SrCa2Se2S (space group I4mm) by vdW-DF-cx => magnetic moment per atom 0.00 μ_B/atom
Co$_{3}$Te$_{2}$O$_{10}$ (space group C2/m) by r2SCAN+U+rVV10 => volume per atom 9.9 Å³/atom
Sr$_{3}$CaMg$_{2}$As$_{4}$ (space group Cm) by r2SCAN+rVV10 => volume per atom 27.5 Å³/atom
BaPa$_{2}$O$_{6}$ (space group P4/mmm) by r²SCAN => volume per atom 18.2 Å³/atom
SrHSeI (space group P6$_{3}$mc) by HSE06 => theoretical min. direct gap 4.38 eV
Ca$_{3}$Al$_{2}$O$_{6}$ (space group R$\bar{3}$c) by r2SCANh => formation energy -3.23 eV/atom [experiment: Ca3Al2O6 (Pa-3): formation enthalpy = -3561 kJ/mol (298 K)]
Ta$_{4}$CoRu$_{3}$ (space group Im$\bar{3}$m) by r²SCAN => largest local moment 1.74 μB, magnetization 0.29 T, modulus of the electron spin polarization P(E$_{F}$) 50 %, lowest energy among non-FM spin configurations, referenced to FM 52 meV per magnetic atom
TlYZrS$_{6}$ (space group C2/m) by r2SCAN+rVV10 => formation energy -1.41 eV/atom
SiC (space group P-3m1) by GGA-PBE => magnetic moment per atom 0.00 μ_B/atom
La2Fe3Co4 (space group R-3m) by GGA-PBE => density 8.02 g/cc, energy relative to the most stable decomposition products 117 meV/atom, cohesion energy 4.78 eV/atom, DOS at E$_{F}$ 1.32 per eV per atom
Li$_{4}$CuAlSe$_{4}$ (space group P2$_{1}$) by r2SCAN+rVV10 => magnetic moment per atom 0.00 μ_B/atom
CuZnBS3 (space group C2221) by an optimally tuned hybrid with spin-orbit coupling => theoretical energy gap 3.30 eV
Co$_{4}$C (space group Pm$\bar{3}$m) by r²SCAN => density 8.07 g/cc, cohesion energy 5.02 eV/atom, DOS at E$_{F}$ 1.102 per eV per atom
CuSbCl$_{4}$ (space group I4$_{1}$/a) by r²SCAN => magnetic moment per atom 0.00 μ_B/atom
Be$_{2}$PN$_{3}$ (space group Cc) by r²SCAN => formation energy -1.17 eV/atom
EuGeSi (space group I4$_{1}$md) by r²SCAN => density 6.31 g/cc, cohesion energy 4.14 eV/atom, DOS at E$_{F}$ 0.403 per eV per atom
ErP (space group Fm$\bar{3}$m) by r²SCAN => density 7.48 g/cc, DOS at E$_{F}$ 0.08 per eV per atom [experiment: density = 7.472 g/cm³ (X-ray)]
CaPd$_{5}$SiAs$_{2}$ (space group Cmcm) by r2SCAN+rVV10 => magnetic moment per atom 0.00 μ_B/atom
Ti$_{2}$ZnH$_{2}$ (space group I4/mmm) by rev-vdW-DF2 => formation energy -0.37 eV/atom
K$_{2}$NiH$_{6}$ (space group P$\bar{3}$m1) by r²SCAN => magnetic moment per atom 0.00 μ_B/atom
RbLi2YF6 (space group P21) by r²SCAN => density 3.96 g/cc, cohesion energy 4.93 eV/atom
ThMnCuGe$_{2}$ (space group P4$_{2}$/mmc) by GGA-PBE => density 9.07 g/cc, energy relative to the most stable decomposition products 9 meV/atom, cohesion energy 4.70 eV/atom, DOS at E$_{F}$ 0.41 per eV per atom
CuP$_{2}$ (space group P2$_{1}$/c) by r²SCAN => volume per atom 15.9 Å³/atom [experiment: volume = 16.14 Å³/atom (diffraction)]
CuFeS2 (space group Fmm2) by r²SCAN => theoretical min. direct gap 0.92 eV [experiment: CuFeS2 (I-42d): smallest direct gap = 0.76 eV (film, spectroscopic ellipsometry)]
CaZrF6 (space group P21/m) by r2SCAN+rVV10 => energy relative to the most stable decomposition products -7 meV/atom
CsCrCl3 (space group Cc) by a study of an altermagnet's splitting in HSE06 (with r2SCAN+U+rVV10's k-mesh correction) => HSE06 mean altermagnetic band splitting 0.046 eV
Ta$_{2}$WC$_{2}$ (space group I4/mmm) by r²SCAN => magnetic moment per atom 0.00 μ_B/atom
LiNiO2 (space group P21/c) by HSE06 => theoretical min. direct gap 2.65 eV, density 4.88 g/cc [experiment: LiNiO2 (R-3m): band gap = 0.4 eV (powder); LiNiO2 (layered, R-3m): density = 4.7 g/cm³]
Hf$_{3}$RhIr$_{2}$Al$_{3}$ (space group P$\bar{6}$2m) by r²SCAN => density 12.05 g/cc, cohesion energy 6.49 eV/atom, DOS at E$_{F}$ 0.447 per eV per atom
Fe(IO$_{3}$)$_{3}$ (space group P6$_{3}$) by r2SCAN+rVV10 => largest local moment 3.92 μB, magnetization 0.00 T, lowest energy among non-FM spin configurations, referenced to FM -11 meV per magnetic atom [experiment: ordered moment = 4.08 μB (for Fe, 1.6 K, neutron powder diffraction)]
Cs$_{2}$PtP$_{2}$ (space group Cmcm) by r2SCAN+rVV10 => volume per atom 31.2 Å³/atom
RbBaGdH$_{6}$ (space group Imm2) by r²SCAN => magnetic moment per atom 0.00 μ_B/atom